Computed values

Within PBEsol+DMFT, Sn3FeNi12 (space group P4/mmm) is found to have a calculated band gap of 0.00 eV.
Within r2SCAN+rVV10, HfW4Se5Te5 (space group P3m1) is found to have a calculated band gap of 0.00 eV.
WCo5 (space group Cmmm) (-1.2% biaxial strain in the (001) plane) was studied in GGA-PBEsol, where its calculated band gap equals 0.00 eV.
Within r²SCAN, MgPd4Ag4 (space group I4/mmm) (ε_biax = +3% in the (110) plane, all other strains zero) is found to have a calculated band gap of 0.00 eV.
BaSr3Zr4O12 (space group P-42m) was studied in CAM-B3LYP, where its calculated band gap equals 8.31 eV.
NiIn4Ag (space group P4/mmm) was studied in PBEsol+DMFT, where its calculated band gap equals 0.00 eV.
Ge6SSe4Te (space group Cm) (at 4.5 GPa) was studied in GGA-PBEsol (remark: doubtful: the gap is so narrow that the bands may be crossed or inverted), where its calculated band gap equals 0.12 eV.
Within HSE, gamma-Cu9In4 (pressure: 2.5 GPa) is found to have a calculated band gap of 0.00 eV.
MgSn5O6 (space group P4mm) (pressure: 6 GPa) was studied in HSE06@PBE, where its calculated band gap equals 0.35 eV.
auric chloride (AuCl3) (space group P2_1/c) (-1% strain applied along the [100] axis) was studied in HSE06+D3, where its calculated band gap equals 2.58 eV.
Within HSE, magnesium zirconium trioxide (MgZrO3) (space group P4mm) is found to have a calculated band gap of 3.73 eV.
Within HSE06+D3(BJ), LiO2Br (space group Cmcm) is found to have a calculated band gap of 3.37 eV.
Fe8Au (space group Immm) (no spin) was studied in HSE03, where its calculated band gap equals 0.00 eV.
Within vdW-DF, MnFeSn (space group Pnma) is found to have a calculated band gap of 0.00 eV.
ordered Mg0.5Hg0.5Te (space group Pmn2_1) (uniaxial strain ∥ [010]: +1.5%, transverse dimensions constant) was studied in HSE, where its calculated band gap equals 1.25 eV.
ordered CsMg0.5Cd0.5Sb0.75As0.25 (space group Fmm2) (pressure: 1 GPa) was studied in GGA-PBEsol, where its calculated band gap equals 0.25 eV.
PF3 (space group Ama2) (at 2 GPa) was studied in r2SCAN+D3(BJ), where its calculated band gap equals 6.13 eV.
Within AM05, Hf4GaO8 (space group F-43m) is found to have a calculated band gap of 0.00 eV.
Lu2Zn3Si (space group Fmmm) (constrained to the Sc2Zn3Si lattice) was studied in HISS, where its calculated band gap equals 0.00 eV.
Within HSE, In4GaP3As2 (space group Cm) is found to have a calculated band gap of 1.15 eV.
C6H12Se2 (space group P-1) was studied in rVV10, where its calculated band gap equals 1.60 eV.
RuAl5 (space group P-3m1) was studied in HSE, where its calculated band gap equals 0.00 eV.
Within M11-L, TaNb3Co4P4 (space group Pm) is found to have a calculated band gap of 0.00 eV.
Within TM, Au5Zn (space group P-62m) (-1.5% strain applied along the [0001] axis) is found to have a calculated band gap of 0.00 eV.
Within SCAN+rVV10, La4Ir3Sn (space group Pmm2) (at 3 GPa) is found to have a calculated band gap of 0.00 eV.
Within GW (G0W0 from r2SCAN), ordered Si0.5Sn0.5 (space group P-3m1) (remark: doubtful) is found to have a calculated band gap of 0.83 eV.
ordered Cd0.25Hg0.75S (space group P-43m) (ε_biax = +1.5% in the (110) plane) was studied in r2SCANh, where its calculated band gap equals 0.63 eV.
HfZrAsP (space group P-6m2) was studied in HSE, where its calculated band gap equals 0.00 eV.
Within HISS, WNi2Zn3 (space group P4/mmm) is found to have a calculated band gap of 0.00 eV.
Within PBEsol+SOC, YbFe2Ge2 (space group I4/mmm) (spins alternating (001) planes) (remark: 4f levels left out) is found to have a calculated band gap of 0.00 eV. Experimentally, YbFe2Ge2 (I4/mmm) has a band gap of 0 eV (a metal, no gap).
Within r²SCAN, C6H5NTe3 (space group P21/m) (at 1 GPa) is found to have a calculated band gap of 0.00 eV.
NbWS2Se2 (space group Pm) (ε_biax = -0.8% in the (001) plane) was studied in r2SCAN+D3(BJ), where its calculated band gap equals 0.00 eV.